DFT results

PBEsol gives cubic TiFeLa2S6 (space group Fm-3m, #225) (at 1.5 GPa) a volume per atom of 18.5 Å³ per atom.
SCAN predicts that gamma′-Co3Ti (remark: doubtful) has a volume per atom of 11.6 Å³ per atom. As measured, it has a volume of 11.80 Å³/atom (diffraction).
PBE gives gahnite (zinc aluminate) ((001)-plane biaxial strain: -1.6%) a volume per atom of 9.6 Å³ per atom. When unstrained ZnAl2O4 (Fd-3m) is measured, the volume is 9.44 Å³/atom (diffraction).
revPBE+D3 gives monoclinic HgCd4Mg3Se8 (space group Pm, #6) a volume per atom of 27.3 Å³ per atom.
r2SCAN predicts that tetragonal SnNbSr2O6 (space group P4/mmm, #123) has a volume per atom of 13.4 Å³ per atom.
PBE predicts that cubic tricobalt tetrasulfide (space group Fd-3m, #227) ((001)-plane biaxial strain: -1%) has a volume per atom of 14.2 Å³ per atom. In the lab, unstrained Co3S4 (Fd-3m) shows a volume of 14.84 Å³/atom (diffraction).
LDA predicts that orthorhombic GaIn (space group Aem2, #39) has a volume per atom of 22.9 Å³ per atom.
PBEsol gives B20 manganese monosilicide (space group P213, #198) ((001)-plane biaxial strain: -2.4%) a volume per atom of 10.9 Å³ per atom. In experiments on unstrained MnSi (P213), the volume is 11.84 Å³/atom (diffraction).
PET-OMat-S (machine-learned potential) gives trigonal Zn2HgCdS4 (space group P3m1, #156) a volume per atom of 23.3 Å³ per atom.
LDA gives rhombohedral indium(III) fluoride (space group R-3c, #167) (at 4 GPa) a volume per atom of 12.4 Å³ per atom. When InF3 (R-3c) at ambient pressure is measured, the volume is 15.19 Å³/atom (diffraction).
SevenNet-0 (machine-learned potential) gives Mo4GaCP2 (space group P-3m1) a volume per atom of 14.2 Å³ per atom.
MACE-MPA-0 (machine-learned potential) gives rhombohedral SbBPAs (space group R3m, #160) a volume per atom of 20.4 Å³ per atom.
r2SCAN predicts that antiferrodistortive STO has a volume per atom of 11.9 Å³ per atom. When it is measured, the volume is 11.84 Å³/atom (diffraction).
LAK predicts that hexagonal ZrCo6SiGe5 (space group P6mm, #183) ((0001)-plane biaxial strain: +1.5%) has a volume per atom of 13.5 Å³ per atom.
rev-vdW-DF2 gives FeBr3 (space group R-3) (remark: not the ground state) a volume per atom of 27.0 Å³ per atom.
MACE-MPA-0 (machine-learned potential) gives rhombohedral rubidium hexafluoroarsenate (space group R-3, #148) a volume per atom of 18.2 Å³ per atom.